Computed values

Calculations on Ba4Pd4LiAg3Zn4 (space group R3m) with r2SCAN+D3(BJ)-ATM yield a mean atomic volume of 24 A^3/atom. With PET-OMat-S (machine-learned potential), we obtain for Hf6FeNi intermetallic (space group Fmmm) a mean atomic volume of 19 A^3/atom. With PBEsol, we obtain for barium lead fluoride (BaPbF6) (space group R-3) a mean atomic volume of 15 A^3/atom. Experimentally, BaPbF6 (R-3m) has a volume of 15.08 Å³/atom (diffraction). With rev-vdW-DF2, we obtain for palladium tin telluride (Pd5SnTe2) (space group Fmmm) a mean atomic volume of 20 A^3/atom. With r2SCAN, we obtain for CaAgGa4 intermetallic (space group C2/m) a mean atomic volume of 20 A^3/atom. Calculations on ordered CsAuI1.75Br1.25 (space group Cmm2) with PBEsol yield a mean atomic volume of 37 A^3/atom. Calculations on strontium lead copper oxide (SrPb3Cu2O6) (space group C2) with r2SCAN yield a mean atomic volume of 15 A^3/atom. Calculations on Ti3VRu8Ni4 intermetallic (space group I4/mmm) with PET-OMat-S (machine-learned potential) yield a mean atomic volume of 13 A^3/atom.